Simulation summary

Compound & Space group & Theory & Volume per atom [Å³ per atom] & experimental value \\
\hline
α-V2O5 & - & r²SCAN & 12.7 & volume = 12.91 Å³/atom (diffraction) \\
ScPd3Sn & Pnma & r²SCAN & 16.9 & - \\
K2PbIn2O6 & C2/m & r²SCAN & 16.1 & - \\
HgTe2O2F10 & C2/c & r2SCAN+rVV10 & 14.8 & volume = 15.53 Å³/atom (100 K, diffraction) \\